Simulation summary

compound & space group & system & theory & remark & theoretical band gap [eV] & measured \\
\hline
CaRhZn2 & Cmcm & - & HSEsol+SOC & - & 0.00 & - \\
Zr4RhGe & I422 & - & DFT-r2SCAN & - & 0.00 & - \\
orthorhombic La$_{2}$Sb & Pnma & (001)-oriented surface, 15.7 Å thick layer & DFT-HSE06 & - & 0.00 & bulk La2Sb (I4/mmm): band gap 0 eV (a metal, no gap) \\
tetragonal Sr$_{2}$Pd & I4/mcm & (100)-oriented surface, 3.7 Å thick layer & DFT-PBEsol & - & 0.00 & - \\
monoclinic MgHg$_{3}$S$_{2}$Te$_{2}$ & Cm & - & r2SCAN+D3(BJ) & - & 0.00 & - \\
monoclinic KLiZnO$_{2}$ & C2/m & (110)-oriented surface, 9.4 Å thick layer & DFT-r2SCAN & - & 2.19 & - \\
orthorhombic TiNi$_{5}$ & Cmmm & (010)-oriented surface, 10.5 Å thick layer & MS-PBEl & - & 0.00 & - \\
Ti4FeZn & P4/mmm & (110) surface, 8.3 Å film & DFT (LDA) & - & 0.00 & - \\
wolframite-type gallium tantalate & - & (010)-oriented surface, 11.2 Å thick layer & r2SCAN+rVV10 & - & 3.71 & bulk GaTaO4 (P2/c): band gap 4.61 eV (powder, diffuse reflectance) \\
tetragonal Au$_{2}$Cu$_{2}$SnSb & I4mm & (100)-oriented surface, 4.2 Å thick layer & r2SCAN+D3(BJ)-ATM+SOC & - & 0.00 & - \\
monoclinic ZrMo$_{3}$C$_{2}$N$_{2}$ & C2/m & (010)-oriented surface, 5.9 Å thick layer & DFT-HSE06 & - & 0.00 & - \\
monoclinic cesium hexachlorotantalate (CsTaCl$_{6}$) & C2/m & - & sX-LDA & - & 3.54 & - \\
cubic Na$_{3}$CaYS$_{4}$ & P-43m & - & DFT-PBEsol & - & 2.98 & - \\
Sc3Mo4 & I4/mmm & (100) surface, 7.9 Å film & HISS & - & 0.00 & - \\
tetragonal Mn$_{3}$Co$_{5}$Ni$_{2}$ & P4/mmm & (110)-oriented surface, 3.4 Å thick layer & PBEsol+DMFT & not the ground state & 0.00 & - \\
orthorhombic Ti$_{2}$TaSi$_{6}$ & C222 & (001)-oriented surface, 6.5 Å thick layer & r2SCAN+SOC & - & 0.00 & - \\
NaCl-type strontium telluride & - & - & HSE06@PBE & - & 2.39 & smallest direct gap 3.6 eV (optical spectroscopy) \\
tetragonal Pt$_{2}$Sn & I4/mmm & (100)-oriented surface, 3.9 Å thick layer & DFT-HSE06 & - & 0.00 & - \\
tetragonal Sr$_{2}$AlO$_{4}$ & I4/mmm & - & BLYP & - & 0.00 & - \\
YbPd2Si & Pnma & - & HISS & - & 0.00 & - \\
monoclinic CsAsH$_{2}$ & Cm & - & DFT-PBEsol & - & 1.71 & - \\
Sc3Au2Cu & P4/mmm & (110) surface, 7.0 Å film & DFT-PBEsol & - & 0.00 & - \\
monoclinic Sc$_{6}$SiSe$_{3}$S$_{2}$ & C2/m & (010)-oriented surface, 5.6 Å thick layer & DFT-r2SCAN & - & 0.00 & - \\
monoclinic Ba$_{2}$In$_{2}$Bi$_{2}$P & C2/m & (010)-oriented surface, 10.8 Å thick layer & HISS & - & 0.00 & - \\
Ag2Cu3 & I4/mmm & (001) surface, 8.7 Å film & DFT-PBEsol & - & 0.00 & - \\
PtAg2 & P-3m1 & (10-11) surface, 6.9 Å film & HISS & - & 0.00 & - \\
tetragonal BaPtGa & P4/nmm & (100)-oriented surface, 9.3 Å thick layer & rev-vdW-DF2 & - & 0.00 & - \\
AuGeTe$_{4}$ & - & (100)-oriented film, slab thickness of about 10 Å, indexed in the ordered cell, Te atoms nearest the surface replaced with Se & optB88-vdW & - & 0.00 & - \\
trigonal ZrTi$_{2}$Pt$_{3}$Si$_{3}$ & P3m1 & - & DFT-r2SCAN & - & 1.23 & - \\
orthorhombic SrAu$_{2}$SnS$_{4}$ & I222 & - & DFT-HSE06 & - & 2.14 & - \\
CaLaS$_{2}$ & - & (110)-oriented film, roughly 12 Å in thickness, a {100} face of the cubic parent, outermost calcium substituted with lead & DFT-PBEsol & - & 0.00 & - \\
GeBiTe3 & P-31m & - & DFT (LDA) & - & 0.21 & - \\